DFT results

- MgAl2O4 [Imma]: PET-OMat-S (machine-learned potential) (remark: without LO-TO splitting) highest zone-center phonon frequency 738 cm⁻¹ [experiment: MgAl2O4 (cubic spinel, Fd-3m): highest zone-centre phonon = 768 cm⁻¹ (single crystal, confocal Raman)]
- Mn2ZnS3 [C2/m], atomic ordering with C2/m symmetry: optB88-vdW (remark: not the ground state; doubtful: it includes the strain energy of another functional's geometry) formation energy -0.59 eV per atom
- Ti2Nb3VN6 [Cm]: DFT-PBE shortest distance from N to its first shell of neighbours 2.028 Å, longest distance from N to its first shell of neighbours 2.260 Å
- AlB3N4 [Pm], under +5.4% shear between [100] and [010]: GW (G₀W₀@PBE) calculated band gap 4.12 eV
- spinel MgGa2O4 [Fd-3m]: PW91 (remark: doubtful: it includes the strain energy of another functional's geometry) energy relative to the Imma structure 6.50 meV/atom
- ordered Hg0.6Zn0.4Se0.4Te0.6 [R3m]: PET-OMAD-S (machine-learned potential) bulk modulus 46 GPa
- Ti2Fe4GeC [R-3m]: PET-OMat-S (machine-learned potential) (remark: without LO-TO splitting) highest zone-center phonon frequency 345 cm⁻¹
- ordered Zr0.5Ti0.5N [P4/mmm], (001) in-plane biaxial strain of +1.2%: DFT-PBE volume 11.2 Å³ per atom
- Pr2V2O7 [Fd-3m]: PET-OMat-S (machine-learned potential) longitudinal speed of sound in a polycrystal 6.815 km/s, transverse speed of sound in a polycrystal 3.558 km/s, elastic Debye temperature 507.1 K
- ordered Hf1.5Zr1.5AlN [Amm2], (100) in-plane biaxial strain of +2.4%: DFT-PBEsol volume 17.2 Å³ per atom
- Ba2ZrSnO6 [P4/mmm]: DFT-PBEsol formation energy -2.87 eV per atom
- mixed-valence perovskite CsAuCl3, uniaxial [001] strain of +0.8%: DFT-PBE volume 33.1 Å³ per atom [experiment: unstrained CsAuCl3 (I4/mmm): volume = 30.49 Å³/atom (diffraction)]